Computed values

K₃RbAl₄As₄O₂ in P1 by HSE06 hybrid DFT → volume 23 Å^3/atom
PbBi₂TeSe₃ in P2/m by DFT-LDA (remark: doubtful: it includes the strain energy of another functional's geometry) → excess enthalpy over a mechanical mixture of R3̄m PbBi₂Te₄ and R3̄m PbBi₂Se₄ -9.655 meV atom⁻¹
NiAu₄Ag in P4/mmm by EAM (force field) → single-crystal elastic constant C44 50.76 GPa, VRH Poisson's ratio 0.393, vL (polycrystal) 3.387 km/s, isotropic aggregate VS 1.421 km/s, Debye characteristic temperature from elastic data 190.0 K
Ag₅Al₂ in P1̄, In(Al) center, sublattice concentration 1/8 by r2SCAN meta-GGA → energy of substitution 0.1 eV
zeta-Fe2N-type ditungsten carbide, Cr(W) center, sublattice concentration 1/16 by DFT (PBEsol) → density of states within about 0.4 eV of the Fermi energy 0.516 states/eV per atom
CaRhSn₂(001) surface in Cmcm, d_slab = 14.9 Å by r2SCAN meta-GGA (remark: doubtful) → density of states within about 0.2 eV of the Fermi energy 0.413 states/eV per atom
Ag₂CuAl₄(010) surface in Imm2, d_slab = 5.8 Å by r2SCAN meta-GGA → computed Eg 0.0 eV
Sc₄FeGa, (010)-oriented film, thickness ≈ 12 Å, indices referred to the ordered cell, Mg substituted for the outermost Sc by DFT (PBEsol) → work function 3.6 eV
ScHfCoZn in P4mm by DFT (PBEsol) → ΔHf -0.3 eV/atom
AgSn₄Sb₅ in I4/mmm, neutral Ag(Sn) center (site 1 of 2), 50 atoms/cell by DFT (PBEsol) → density of states within about 0.4 eV of the Fermi energy 0.510 states/eV per atom
NbPd₂ in I4/mmm by r²SCAN+rVV10 → density of states within about 0.2 eV of the Fermi energy 0.615 states/eV per atom, average band velocity magnitude at EF 3.676 10⁵ m/s
Ta₈Nb₂C₇S in Cm, near pair by HISS → density of states within about 0.4 eV of the Fermi energy 0.263 states/eV per atom
Hf6PtSe2 in P-62m, (10-10) surface, 19.2 Å film by r2SCAN meta-GGA → surface energy γ 1.2 J m⁻²
L10 FeNi in P4/mmm, (110) surface, 5.2 Å film by DFT-LDA (remark: doubtful: it includes the strain energy of another functional's geometry) → surface energy γ 3.4 J m⁻²
K₂BaTa₃O₉ in P3̄m1 by r2SCAN meta-GGA → length of lattice vector a 5.692 Å, c-axis length 6.977 Å
FeIr₃ in Pm3̄m, Pt(Ir) center, with 8.33% platinum by DFT (PBEsol) (remark: doubtful) → total magnetization of the cell 11.9 Bohr magnetons, maximum local spin moment 2.658 Bohr magnetons
Nb8V2Mo in C2/m by DFT (PBEsol) (remark: without LO-TO splitting) → maximum zone-center phonon frequency (no LO-TO splitting) 226 1/cm
HfNb₂Si₂, (100)-oriented film, thickness ≈ 10 Å, indices referred to the ordered cell, Ta substituted for the outermost Nb by vdW-DF-cx → density of states within about 0.2 eV of the Fermi energy 0.696 states/eV per atom
bismuth bromide in R3̄ by r²SCAN+D3(BJ) → volume 36 Å^3/atom [measured: BiBr3 (C2/m): volume 36.37 Å³/atom (diffraction)]
Hf4Se in I-42d, (100) surface, 16.5 Å film by optB88-vdW → work function 2.8 eV
niobium disulfide in R3m, atomically thin sheet, N = 2 layers by r2SCAN meta-GGA → computed Eg 0.0 eV [measured: bulk NbS2 (P63/mmc): band gap 0 eV (a metal, no gap)]
Cs₂PdH₄ in P4₂/mnm by r2SCAN meta-GGA → average electron effective mass 1.15 m₀
Cd₇Se₅Te₂ in I4̄m2, neutral V(Se) center (site 2 of 3), 28 atoms/cell by r2SCAN meta-GGA (remark: doubtful: the cell's symmetry or starting geometry may have kept it from a lower structure) → mean outward relaxation of the nearest neighbours around the defect -0.248 Å, maximum host-atom displacement Δr_max 0.956 Å
gallium(II) sulfide in C2/m, atomically thin sheet, N = 3 layers by DFT-LDA → electron affinity (EA) 4.1 eV
LaCoBN in P4/nmm, C substituting for B, 1 in 8 by DFT (PBEsol) → energy of substitution 0.9 eV
La-123 in P4mm, C(O) center (site 3 of 4), sublattice concentration 1/28 by DFT (PBEsol) → energy of substitution 6.7 eV
Pd₄In₃Al(110) surface in P4/mmm, d_slab = 8.9 Å by HSE12 → work function 4.6 eV
Zr₆RuBi₂ in P31m, Na(Zr) center (14-fold site), sublattice concentration 1/18 by DFT (PBEsol) → density of states within about 0.4 eV of the Fermi energy 0.842 states/eV per atom
SnGe in R3m by SOGGA → density of states within about 0.4 eV of the Fermi energy 0.078 states/eV per atom
MoGaO4 in I41md, neutral Ga-on-Mo antisite, 36-atom cell by r2SCAN meta-GGA → computed maximum bandgap in the neighbourhood of the Fermi energy 0.357 eV, computed gap between the highest occupied and lowest unoccupied levels 0.335 eV
Mn2Pd4SnSb in R-3m, Bi substituting for Sb, 1 in 4 by r²SCAN+rVV10 → energy of substitution 0.6 eV
Ge₂Si(101̄0) surface in P3̄m1, 3.4 Å slab, dangling bonds saturated with H by HSE06 hybrid DFT → electron affinity (EA) 2.4 eV